Simulation summary

According to PET-MAD-S 1.6 (machine-learned potential), FLaMg2Te3 (P-6m2) has a bulk modulus K of 56 GPa.
At the PBE level, YAlO3 (R-3c) (-3.6% uniaxial strain along [0001]) shows an energy relative to the unstrained structure of 14.05 meV atom⁻¹ and a tension-positive uniaxial stress of -12.23 GPa.
According to LDA, O8WZn6 (Fm-3m) (under an applied pressure of 2 GPa) has a unit-cell edge length a of 8.513 Å, a density ρ of 7.580 g/cm3, an average nearest-neighbor distance ⟨dNN⟩ of 2.060 Å, a minimum first-shell coordination distance d_min of Zn of 2.128 Å, a longest Zn bond length in the first coordination shell of 2.133 Å and a ΔV/V0 of -1.411 %.
According to PBEsol, L12 Cu3Pd (Pm-3m) has a lowest optical phonon frequency at Γ (imaginary shown as negative) of 152.6 cm-1.
According to PBE, CrZr2CN2 (P3m1) (at 6 GPa) has a volume of 11.0 A^3/atom.
At the PBE level, HgMgPb3Te5 (R3m) (uniaxially strained by +1.6% along [0001]) shows an energy relative to the unstrained structure of 1.004 meV atom⁻¹ and a tension-positive uniaxial stress of 0.632 GPa.
At the PBE+D3(BJ) level, a 2D sheet of ordered ZrSe0.75S0.75Te0.5 (remark: doubtful) shows a WF of 5.24 eV.
According to r2SCAN, diamond (C) (+2% equibiaxial strain in (001)) has a lowest optical phonon frequency at Γ (imaginary shown as negative) of 1271 cm-1.
According to MACE-MPA-0 (machine-learned potential), ordered W0.4Mo0.6N (P-6m2) has a formation energy per atom of -0.35 eV/atom.
According to PBE+D3(BJ), zinc-blende AlP (F-43m) has a static relative permittivity of 10.2. When it is measured, the static permittivity is 9.8 (compilation).
At the PW91 level, AlNb (P-6m2) shows a density of electronic states g(E) within roughly 0.2 eV on either side of the Fermi level of 0.697 states/eV per atom and a Fermi velocity averaged over the Fermi surface of 4.781 10⁵ m/s.
At the LDA level, HfZrS4 (P-3m1) (-2.4% uniaxial strain along [1-100], other dimensions held) shows a reciprocal of the direction-averaged inverse hole effective mass of 0.560 mₑ.
At the non-SCC DFTB (tight binding) level, SiO2 (Pna21) (+3.6% uniaxial strain along [010], other dimensions held) shows an energy relative to the unstrained structure of 2.705 meV atom⁻¹ and a tension-positive uniaxial stress of 1.741 GPa.
According to PBE, CoNiO2 (P2/m) (-1% equibiaxial strain in (010)) (remark: doubtful: the run may have ended in a false, metastable or unconverged electronic or spin state) has a calculated E_gap of 0.00 eV.
At the PET-OMAD-S (machine-learned potential) level, Sn2Pb3Si3 (R3m) shows a volume of 30.8 A^3/atom.
According to PBE, CoFe2Ni (Pmmm) (+3% biaxial (100) strain at constant perpendicular cell length) has a magnetization M of 1.85 Bohr magnetons per atom.
At the LDA level, a 2D sheet of FeSe (+1% in-plane biaxial strain) (remark: doubtful) shows a WF of 4.39 eV.
At the CHGNet 0.3.0 (machine-learned potential) level, Br6Cs2PbSn (P4/mmm) (uniaxially strained by +1.2% along [100]) shows an energy relative to the unstrained structure of 0.293 meV atom⁻¹ and a tension-positive uniaxial stress of 0.195 GPa.
At the rVV10 level, 1T-NbSe2 (fixed CrSe2 cell) shows an average nearest-neighbor distance ⟨dNN⟩ of 2.619 Å and a mean distance between the niobium site and the 6 closest atoms of 2.619 Å.
At the HSE06 level, VNbO4 (Pmma) (+3% uniaxial strain along [010]) shows a calculated E_gap of 0.00 eV.
At the SevenNet-l3i5 (machine-learned potential) level, ordered HfNiGe0.5Si1.5 (Pm) (remark: doubtful: it relaxed to a cell whose proportions differ from the given one's by over 8%) shows a bulk modulus K of 137 GPa.
At the r2SCAN level, Bi2FeO6Ru (R3) (+2% equibiaxial strain in (0001)) shows a magnetization M of 0.49 Bohr magnetons per atom.
According to PBEsol, HfKLaO6Sn (P4mm) (+3.6% equibiaxial strain in (001)) has a volume of 14.2 A^3/atom.
According to PBEsol, MgBeO2 (P3m1) has a lowest optical phonon frequency at Γ (imaginary shown as negative) of 220.0 cm-1, a ⟨ε∞⟩ of 3.128, a n_avg (long-wavelength limit, mean over directions) of 1.769 and a birefringence (ne − no) of -0.009.